cesium lead tribromide [I4/mcm] by HSE06@PBE (remark: doubtful: the k-mesh, or the interpolation on it, may be too coarse) -> calculated smallest direct gap 2.503 eV
Zr3HfO8 [P4/mmm], at 6 GPa by LDA -> calculated smallest direct gap 3.454 eV
ordered KTa0.5Nb0.5O3 [P4mm], (001) in-plane biaxial strain of +2% by HSE06@PBE -> calculated smallest direct gap 3.938 eV
Ga4SbAs3 [P-43m] by r2SCANh -> calculated smallest direct gap 0.612 eV [experimental value: GaAs0.75Sb0.25 (alloy, F-43m): band gap 1.08 eV (film, 300 K, photoemission)]
gallium(II) chloride [Pnna], biaxially strained by +3% in the (001) plane, cell otherwise fixed by HSE06@PBE -> calculated smallest direct gap 4.844 eV
ordered Sc0.75Al0.25N [P3m1], in the In3AlN4 lattice by PBEsol -> calculated smallest direct gap 2.917 eV
ordered PbZnSeTe0.5S0.5 [P3m1] by LDA -> calculated smallest direct gap 1.134 eV
In2Al2As2SbP [Pm], +2% biaxial strain in the (100) plane by PBE+SOC -> calculated smallest direct gap 0.177 eV
orthorhombic SiSe2 [Ibam], +0.5% biaxial strain in the (100) plane by HSE06@PBE -> calculated smallest direct gap 2.895 eV
WSSe [Pm], -3.6% biaxial strain in the (001) plane by GFN1-xTB (tight binding) -> calculated smallest direct gap 1.265 eV [experimental value: WSSe (alloy, P63/mmc): optical gap 1.77 eV (1 layer, micro-photoluminescence peak)]
CsRbPb2I6 [P4/mmm], at 3 GPa by PBE -> calculated smallest direct gap 0.806 eV
Ba1 Hf2 O6 Pb1 [P4/mmm] by r2SCAN -> calculated smallest direct gap 3.908 eV